First-principles data

PBE predicts that ScGa2AlN4 [P3m1] (under biaxial strain of +1.2% in the (0001) plane) has a length of lattice vector a of 3.305 Å, a lattice constant c of 10.47 Å, a calculated density of 4.482 g/cm3, an average nearest-neighbor distance ⟨d_NN⟩ of 1.972 Å, a shortest N nearest-neighbour distance of 1.890 Å and a longest N bond length in the first coordination shell of 2.151 Å. LDA gives Rb2Te [P63/mmc] (at 6 GPa) a length of lattice vector a of 5.585 Å, a lattice constant c of 6.889 Å, a calculated density of 5.328 g/cm3, an average nearest-neighbor distance ⟨d_NN⟩ of 3.298 Å, a shortest Te nearest-neighbour distance of 3.224 Å and a longest Te bond length in the first coordination shell of 3.656 Å. When Rb2Te (phase not stated) at ambient pressure is measured, the density is 3.62 g/cm³ (pycnometric). PBEsol gives B1 titanium carbide (at 12 GPa) a length of lattice vector a of 4.235 Å, a calculated density of 5.235 g/cm3, an average nearest-neighbor distance ⟨d_NN⟩ of 2.118 Å, a shortest C nearest-neighbour distance of 2.118 Å, a longest C bond length in the first coordination shell of 2.118 Å and a relative change in volume ΔV/V_0 of -4.078 %. In experiments on TiC (NaCl type, Fm-3m) at ambient pressure, the density is 4.938 g/cm³ (X-ray density). In experiments on TiC (fcc, Fm-3m) at ambient pressure, a = 4.33 Å. PBEsol gives tetragonal strontium zirconate (under biaxial strain of -2.4% in the (001) plane) a length of lattice vector a of 5.606 Å, a lattice constant c of 8.445 Å, a calculated density of 5.677 g/cm3, an average nearest-neighbor distance ⟨d_NN⟩ of 2.166 Å, a shortest Sr nearest-neighbour distance of 2.557 Å and a longest Sr bond length in the first coordination shell of 2.803 Å. In experiments on unstrained SrZrO3 (tetragonal perovskite, I4/mcm), the density is 5.3 g/cm³ (1173 K, theoretical density). In experiments on unstrained SrZrO3 (tetragonal, I4/mcm), a = 5.85, c = 8.295 Å (high-temperature form, above 900 C). LDA gives ordered Cd0.5Zn0.5S [P-4m2] (+2% strain applied along the [110] axis) a length of lattice vector a of 3.914 Å, a lattice constant c of 5.562 Å, a calculated density of 4.717 g/cm3, an average nearest-neighbor distance ⟨d_NN⟩ of 2.361 Å, a shortest Cd nearest-neighbour distance of 2.488 Å and a longest Cd bond length in the first coordination shell of 2.488 Å. PBE+U gives K2Bi2Cr2O7 [C2/m] a length of lattice vector a of 10.14 Å, a lattice constant b of 6.375 Å, a lattice constant c of 8.283 Å and a lattice angle β of the conventional cell of 91.00 degrees. PBE+D3(BJ) predicts that ordered MoSe0.5Te1.5 [P3m1] (under biaxial strain of -1.5% in the (0001) plane) has a length of lattice vector a of 3.388 Å, a lattice constant c of 13.53 Å, a calculated density of 8.066 g/cm3, an average nearest-neighbor distance ⟨d_NN⟩ of 2.648 Å, a shortest Se nearest-neighbour distance of 2.541 Å and a longest Se bond length in the first coordination shell of 2.541 Å. r2SCAN+D3(BJ) gives WMoP2I2 [Pmc21] (at 4 GPa) a length of lattice vector a of 3.379 Å, a lattice constant b of 12.06 Å, a lattice constant c of 6.098 Å, a calculated density of 7.958 g/cm3, an average nearest-neighbor distance ⟨d_NN⟩ of 2.515 Å and a shortest W nearest-neighbour distance of 2.414 Å. PBE+U gives Cs2Li3CoO4 [Ibam] a length of lattice vector a of 5.100 Å, a lattice constant b of 10.16 Å and a lattice constant c of 11.82 Å. PBEsol gives In2GaAlO6 [P-6m2] (under biaxial strain of +1% in the (0001) plane) a length of lattice vector a of 3.326 Å, a lattice constant c of 11.87 Å, a calculated density of 6.164 g/cm3, an average nearest-neighbor distance ⟨d_NN⟩ of 1.967 Å, a shortest In nearest-neighbour distance of 2.190 Å and a longest In bond length in the first coordination shell of 2.191 Å. PBE gives TiMoCoAl [Pmmm] a length of lattice vector a of 3.205 Å, a lattice constant b of 4.093 Å, a lattice constant c of 4.284 Å, a calculated density of 6.788 g/cm3, an average nearest-neighbor distance ⟨d_NN⟩ of 2.599 Å and a shortest Co nearest-neighbour distance of 2.599 Å. PBEsol gives YSc4In2N7 [Cm] (+2.4% uniaxial strain along [010]) a length of lattice vector a of 14.01 Å, a lattice constant b of 3.331 Å, a lattice constant c of 7.869 Å, a calculated density of 5.793 g/cm3, an average nearest-neighbor distance ⟨d_NN⟩ of 2.243 Å and a shortest In nearest-neighbour distance of 2.218 Å. PBE gives MoNiSi [F-43m] a length of lattice vector a of 5.604 Å, a calculated density of 6.897 g/cm3 and an average nearest-neighbor distance ⟨d_NN⟩ of 2.427 Å. PBEsol gives In4PAs2Sb [Cm] a length of lattice vector a of 14.41 Å, a lattice constant b of 4.341 Å, a lattice constant c of 7.528 Å, a calculated density of 5.457 g/cm3, an average nearest-neighbor distance ⟨d_NN⟩ of 2.612 Å and a lattice angle β of the conventional cell of 100.0 degrees. PBEsol gives ordered PtGe0.375Si0.625 [Pm] (under biaxial strain of -0.5% in the (001) plane) a length of lattice vector a of 5.636 Å, a lattice constant b of 3.607 Å, a lattice constant c of 12.08 Å, a calculated density of 12.98 g/cm3, an average nearest-neighbor distance ⟨d_NN⟩ of 2.443 Å and a shortest Ge nearest-neighbour distance of 2.483 Å. PBE predicts that ScGaAl2N4 [Cm] has a length of lattice vector a of 11.86 Å, a lattice constant b of 3.244 Å, a lattice constant c of 5.619 Å, a calculated density of 3.919 g/cm3, an average nearest-neighbor distance ⟨d_NN⟩ of 1.934 Å and a lattice angle β of the conventional cell of 118.3 degrees. LDA predicts that Ag2In2PF [P4mm] (at 10 GPa) has a length of lattice vector a of 3.936 Å, a lattice constant c of 6.349 Å, a calculated density of 8.363 g/cm3, an average nearest-neighbor distance ⟨d_NN⟩ of 2.415 Å and an average In-site bond length (12 nearest neighbors) of 2.823 Å. PBEsol predicts that Ca2CoAg [P4/mmm] (under biaxial strain of -1% in the (001) plane) has a length of lattice vector a of 3.407 Å, a lattice constant c of 7.298 Å, a calculated density of 4.842 g/cm3, an average nearest-neighbor distance ⟨d_NN⟩ of 2.968 Å, a shortest Ag nearest-neighbour distance of 3.140 Å and a longest Ag bond length in the first coordination shell of 3.649 Å. PBE gives NaYZr2O6 [Amm2] (at 3 GPa) a length of lattice vector a of 8.242 Å, a lattice constant b of 5.705 Å, a lattice constant c of 5.925 Å, a calculated density of 4.653 g/cm3, an average nearest-neighbor distance ⟨d_NN⟩ of 2.085 Å and a shortest Na nearest-neighbour distance of 2.412 Å. PBEsol predicts that Ti3Nb3Al2C4 [P3m1] (-2% strain applied along the [11-20] axis) has a length of lattice vector a of 3.067 Å, a lattice constant c of 18.76 Å, a calculated density of 5.765 g/cm3, an average nearest-neighbor distance ⟨d_NN⟩ of 2.242 Å, a shortest C nearest-neighbour distance of 2.054 Å and a longest C bond length in the first coordination shell of 2.206 Å. PBE predicts that hexagonal FeSe [P63/mmc] has a length of lattice vector a of 3.827 Å, a lattice constant c of 5.019 Å, a calculated density of 7.032 g/cm3, an average nearest-neighbor distance ⟨d_NN⟩ of 2.525 Å, a shortest Fe nearest-neighbour distance of 2.510 Å and a longest Fe bond length in the first coordination shell of 2.541 Å. In the lab, it shows a = 3.637, c = 5.958 Å (NiAs type) and a density of 6.7 g/cm³ (hexagonal, 298 K). PBE predicts that GeSi2N4 [Pm] (under biaxial strain of -1% in the (001) plane) has a length of lattice vector a of 7.732 Å, a lattice constant b of 2.965 Å, a lattice constant c of 7.864 Å, a calculated density of 3.899 g/cm3, an average nearest-neighbor distance ⟨d_NN⟩ of 1.758 Å and a shortest Ge nearest-neighbour distance of 1.819 Å. PBE gives Zr3O [R-3c] a length of lattice vector a of 5.660 Å, a lattice constant c of 15.63 Å, a calculated density of 6.654 g/cm3 and an average nearest-neighbor distance ⟨d_NN⟩ of 2.275 Å. Experimentally, it has a = 5.63, c = 15.592 Å (diffraction). PBEsol predicts that FeCoNi [P3m1] (+1% strain applied along the [0001] axis) has a length of lattice vector a of 2.452 Å, a lattice constant c of 6.158 Å, a calculated density of 8.986 g/cm3, an average nearest-neighbor distance ⟨d_NN⟩ of 2.452 Å, a shortest Co nearest-neighbour distance of 2.452 Å and a longest Co bond length in the first coordination shell of 2.513 Å.